Task: estimate the DFT (PBEsol) result for LuS₂Tl (R3̄m).
Answer: cell volume per atom 24 Å³ per atom

Task: estimate the DFT (r2SCAN) result for chalcopyrite BCuSe₂ (+1.5% biaxial strain in the (001) plane).
Answer: static dielectric constant κ 10

Q: What does PET-OMAD-S (machine-learned potential) give for HgIn₂Se₄ (mercury indium selenide) (P4̄2m)?
A: The cell volume per atom is 28 Å³ per atom.
When HgIn2Se4 (I-4) is measured, the volume is 28.00 Å³/atom (diffraction).

Task: estimate the r2SCAN+D4 result for CsCuSe (Cmcm) (+2.4% uniaxial strain along [100]) (remark: without LO-TO splitting).
Answer: highest phonon wavenumber at q = 0 (without LO–TO splitting) 336 cm-1

Q: What does DFT (LDA) give for TaNi3 (Pm-3n)?
A: The electronic density of states near the Fermi level (within about 0.2 eV) is 0.878 states/eV per atom.

Q: What does MS1 give for IrNbTaTi (F4̄3m)?
A: The electronic density of states near the Fermi level (within about 0.2 eV) is 0.749 states/eV per atom and the Fermi velocity averaged over the Fermi surface is 3.711 10⁵ m/s.

Q: What does PET-MAD-S 1.6+D3(BJ) (machine-learned potential) give for F₈MgSb₂ (C2/m)?
A: The formation energy from the elements is -2.8 eV atom⁻¹.

Q: What does MGGAC give for Al₆AsN₄P (P3m1) (on the lattice of Ga6N4PAs)?
A: The calculated bandgap energy is 0.0 eV.